{"formula": "CdMnSe2", "sg": "Cm", "case": "uniaxial strain ∥ [001]: +0.75%", "xc": "GGA-PBEsol", "largest local magnetic moment (spin contribution) [Bohr magnetons]": 4.143, "strain energy per atom [meV/atom]": 0.174, "uniaxial stress (tension positive) [GPa]": 0.306}
{"formula": "Be3CoF9K", "sg": "P-6c2", "xc": "PBE+U", "largest local magnetic moment (spin contribution) [Bohr magnetons]": 2.820}
{"formula": "Co3TeO6", "sg": "R3", "xc": "LDA+U", "remark": "not the ground state", "largest local magnetic moment (spin contribution) [Bohr magnetons]": 2.663, "observed": "ordered moment = 2.87 μB (for Co, 1.5 K, neutron powder diffraction)"}
{"formula": "Mn3TeO6", "sg": "R-3", "xc": "PBE+U", "remark": "not the ground state", "largest local magnetic moment (spin contribution) [Bohr magnetons]": 4.525}